At the r2SCAN level, LuNiGa4 (Cmcm) shows a density of 8.71 g/cm³, an energy above competing phases of -2 meV/atom, a cohesive energy of 3.90 eV/atom and a states at Fermi level of 0.27 per eV per atom.

According to r2SCAN, Ba2Ta2O7 (Fd-3m) has a volume of 14.7 Å³ per atom.

At the r2SCAN level, Ti2V2AlC3 (P63/mmc) shows a net moment of 0.00 μB per atom.

According to GW (G₀W₀@r2SCAN), Be7AlAsTe7 (Pmm2) (start: r²SCAN) has a calculated band gap of 2.95 eV.

At the r2SCAN+rVV10 level, reedmergnerite (NaSi3BO8) shows a shear modulus of 51 GPa and a Young's modulus of 126 GPa.

According to the study of a defect (r2SCAN+rVV10, against HSE06's band edges), a hydrogen interstitial in Te4S5 (C2) has a defect's formation energy in mid-gap, under the growth that favours it of 1.38 eV.

At the r2SCAN level, Sr2Nd2O5 (Cmcm) shows a volume of 16.9 Å³ per atom.

At the r2SCAN level, ScV17B36 (P6/mmm) shows a calculated band gap of 0.00 eV.

According to r2SCAN, a (100)-oriented surface of ordered Sn0.1Ge0.4Si0.5 (I-4) (remark: may be polar) has a surface energy of 1.33 J/m².

At the HSE06 level, MgGaBO4 (Imma) shows a calculated least direct gap of 5.29 eV.

At the r2SCAN+rVV10 level, a (110)-oriented surface of CsAu (cesium auride) (Fm-3m) shows a surface energy of 0.24 J/m².

At the r2SCAN level, MgSeO3 (magnesium selenite) (Pnma) shows a volume of 11.4 Å³ per atom.

According to r2SCAN, NaScSn (P4/nmm) has an energy of formation of -0.39 eV per atom.

In the lab, Rh (Fm-3m) shows a volume of 13.75 Å³/atom (diffraction). According to r2SCAN, Rh (rhodium metal) (P-62m) has a volume of 14.1 Å³ per atom.

According to r2SCAN+U, MnAlO3 (P-1) has a net moment of 0.00 μB per atom.

According to r2SCAN+rVV10, CsPd2Te3 (R-3m) has an energy of formation of -0.64 eV per atom.

According to r2SCAN+rVV10, EuAg15CdIn15Se16S16 (P1) has a volume of 26.1 Å³ per atom.

According to r2SCAN+rVV10, Li3GaF6 (lithium hexafluorogallate) (Ia-3) has a net moment of 0.00 μB per atom.

According to HSE06, Zr5O6S4 (I4/mmm) has a volume of 13.0 Å³ per atom.

At the r2SCAN level, La3Mg2Ag4As6 (P31m) shows a calculated band gap of 0.00 eV.

According to r2SCAN, a (112)-oriented surface of Ta4WGe3 (I4/mcm) has a surface energy of 2.10 J/m².

According to r2SCAN, Zr2O (Imma) has a net moment of 0.00 μB per atom.

Experimentally, VTe2 (P-3m1) has a work function of 4.7 eV (film, 1 layer, (001) face, 300 K, synchrotron photoemission). At the r2SCAN+rVV10 level, a (001)-oriented surface of VTe2 (vanadium ditelluride) (C2/m) shows a work function of 5.18 eV.

At the r2SCAN+rVV10 level, ZnBeSe2 (I-42d) shows a density of 4.93 g/cm³, an energy above competing phases of 9 meV/atom and a cohesive energy of 3.62 eV/atom.

According to r2SCAN, OsBeSi (Pnma) has a volume of 11.4 Å³ per atom.

According to r2SCAN+U, NaNiVO4 (R-3) has a largest atomic moment of 1.68 μB, a magnetisation of 0.00 T and a lead of parallel spins over the best other order of -24 meV per magnetic atom.

At the RPBE level, MgCuGaSn3As6 (P-42m) (remark: −0.90 eV and −0.17 eV on other faces) shows an adsorption energy of H by RPBE of 0.46 eV.

According to PBEsol, Sc6Ti21C26 (Fm-3m) has a shear modulus of 157 GPa and a Young's modulus of 385 GPa.

At the r2SCAN level, the (11-2) surface of Li8HgSn11Br32 (C2/m) (remark: perhaps lowered by a distortion) shows a surface energy of 0.11 J/m².

At the HSEsol level, In2TeS2 (I41md) shows an energy of formation of -0.58 eV per atom.

At the r2SCAN level, the (0001) surface of MgHfGe3O9 (R-3) shows a surface energy of 0.98 J/m².

According to r2SCAN+D4, FrLi3Al8Sb4Te8 (P1) has an energy of formation of -0.63 eV per atom.